Computed values

formula & space group & system & functional & remark & result & experiment \\
\hline
BaSrSn$_2$N$_4$ & I$\bar{4}$ & uniaxial strain ∥ [110]: +1%, transverse dimensions constant & r²SCAN & - & static dielectric constant κ 16.7 & - \\
TiNb$_2$Mn$_3$ & P4/mmm & - & SevenNet-l3i5 (machine-learned potential) & - & second-order elastic constant C$_{44}$ 38.06 GPa; Poisson's ratio from the Hill-averaged bulk and shear moduli 0.394; longitudinal acoustic velocity (polycrystalline average) 5.687 km/s; v$_t$ (polycrystal) 2.380 km/s; Debye temperature Θ$_D$ from the average sound velocity 332.5 K & - \\
TaAuPtPd & I$\bar{4}$m2 & - & optPBE-vdW & - & atomic volume 16.4 Å³ per atom & - \\
germania (GeO$_2$) & Ima2 & -2% [100] uniaxial strain & GGA-PBEsol & - & strain energy 1.035 meV atom⁻¹; uniaxial stress σ (positive in tension) -0.798 GPa & - \\
Cu2Al2TeSeS2 & P1 & - & SOGGA & - & directional harmonic mean hole mass ⟨1/m$_h$*⟩⁻¹ 0.367 m_e; ΔH$_{mix}$ relative to Cu$_2$Al$_2$SeS$_3$ (C2) and Cu$_2$Al$_2$Te$_3$Se (C2) 20.42 meV atom⁻¹ & - \\
ScHf$_3$Ti$_2$ & Amm2 & - & PET-OMAD-S (machine-learned potential) & - & bulk elastic modulus 87 GPa & - \\
RbAg2AuS2 & C2/m & - & GGA-PBEsol & - & bulk elastic modulus 13 GPa & - \\
rubidium tetrachlorozincate (Rb$_2$ZnCl$_4$) & I4/mmm & - & vdW-DF-cx & - & atomic volume 27.4 Å³ per atom & Rb2ZnCl4 (Pnma): volume = 29.95 Å³/atom (diffraction) \\
CoAlSb & F$\bar{4}$3m & - & HSE & - & average DOS within approximately ±0.2 eV of the Fermi level 0.343 states/eV per atom; average v$_F$ 8.394 10⁵ m/s & - \\
beta-gallium(II) sulfide & - & +2.4% shear deformation between [1$\bar{1}$00] and [0001] & r²SCAN+D3(BJ) & - & strain energy 0.364 meV atom⁻¹; shear stress 0.221 GPa & - \\
LaAl & Pm$\bar{3}$m & at the lattice parameters of YAl & GW (G0W0 from PBEsol) & - & average DOS within approximately ±0.2 eV of the Fermi level 0.366 states/eV per atom; average v$_F$ 4.654 10⁵ m/s & - \\
BaMgAl$_3$ & I$\bar{4}$m2 & uniaxial strain ∥ [100]: +2%, transverse dimensions constant & PBEsol+D3(BJ) & - & calculated E$_{gap}$ 0.00 eV & - \\
Sr2LaRuO6 & R-3 & - & HSE & not the ground state & magnetic moment 0.30 μ_B/atom & - \\
Ca$_2$Pb$_3$O$_8$ & C2/m & - & r²SCAN & - & static dielectric constant κ 11.2 & - \\
KYS$_2$ & R$\bar{3}$m & biaxial ε$_∥$ = +2%, (11$\bar{2}$0) plane & WC & - & atomic volume 25.9 Å³ per atom & unstrained KYS2 (R-3m): volume = 25.54 Å³/atom (293 K, diffraction) \\
Ti$_5$MoN$_6$ & P$\bar{6}$2m & - & BEEF-vdW & - & atomic volume 9.9 Å³ per atom & - \\